DFT results

MoCu2Zn6Sn7As16 [P-4] by r²SCAN+rVV10 => mean atomic volume 24.3 A^3/atom
Nd2Ir2O7 [P21] by DFT (r2SCAN) => mean atomic volume 12.7 A^3/atom
Y3Cu5 [Cmcm, no. 63] by DFT (r2SCAN) => mean atomic volume 19.1 A^3/atom
Tl3AsTe3 [P213, no. 198] by r²SCAN+rVV10 => mean atomic volume 33.4 A^3/atom
GaSi7Te2 [Cmc21, no. 36] by r²SCAN+D4 => mean atomic volume 24.0 A^3/atom
NaHg2AlO4 [P2/c, no. 13] by DFT (r2SCAN) => mean atomic volume 15.8 A^3/atom
TiTcSi [Pnma, no. 62] by DFT (r2SCAN) => mean atomic volume 14.4 A^3/atom
CuBS2 [Pmc21] by DFT (r2SCAN) => mean atomic volume 14.1 A^3/atom
ZrI2 [P63/mmc] by r²SCAN+rVV10 => mean atomic volume 30.8 A^3/atom; vs experiment: ZrI2 (P21/m): volume 31.61 Å³/atom (diffraction)
Sr2Ni2GeP [Cmc21, no. 36] by DFT (r2SCAN) => mean atomic volume 21.7 A^3/atom
TlIn2F7 [Immm, no. 71] by r²SCAN+rVV10 => mean atomic volume 15.0 A^3/atom
LiMgMnIn13GaAs16 [P1] by r²SCAN+rVV10 => mean atomic volume 26.7 A^3/atom